With DFT-r2SCAN, we obtain for cubic Laves phase ZrMn<sub>2</sub> (magnetic ordering: ferromagnetic) a magnetization M of 0.81 μ_B/atom.

With RPBE, we obtain for Sr2RuSnO6 in C2/m, no. 12 a magnetization M of 0.20 μ_B/atom.

With DFT (LDA), we obtain for TiVO<sub>4</sub> in I-4m2 (biaxial ε<sub>∥</sub> = -1%, (110) plane) a magnetization M of 0.15 μ_B/atom.

As measured, unstrained YFe2 (Fd-3m) has a net moment of 0.967 μB/atom (at 4.2 K). With DFT-PBE, we obtain for YFe2 in Fd-3m (on the lattice of ZrFe2) a magnetization M of 0.87 μ_B/atom.

With DFT-PBEsol, we obtain for VSn<sub>4</sub>S<sub>9</sub>Se in P3m1 (biaxial ε<sub>∥</sub> = +1.2%, (0001) plane) a magnetization M of 0.07 μ_B/atom.

Calculations on Y<sub>2</sub>Co<sub>5</sub>Si<sub>4</sub> in Cmce with DFT-PBE yield a magnetization M of 0.00 μ_B/atom.

Calculations on Mn4CoGeC2 in Fmm2 with DFT-PBE yield a magnetization M of 0.12 μ_B/atom.

Calculations on Mn2AlB2 MAB phase in Cmmm (+2.4% uniaxial strain along [100]) with DFT-PBE yield a magnetization M of 0.15 μ_B/atom.

With PBE+rVV10L, we obtain for rutile VO2 in P42/mnm a magnetization M of 0.33 μ_B/atom.

With B3LYP, we obtain for MgFeF<sub>4</sub> in Cmmm (-2.25% [001] uniaxial strain) a magnetization M of 0.67 μ_B/atom.

With WC, we obtain for Rb<sub>2</sub>VPAs in Immm a magnetization M of 0.40 μ_B/atom.

With DFT-r2SCAN, we obtain for SrV<sub>3</sub>O<sub>8</sub> in P2<sub>1</sub>/m a magnetization M of 0.08 μ_B/atom.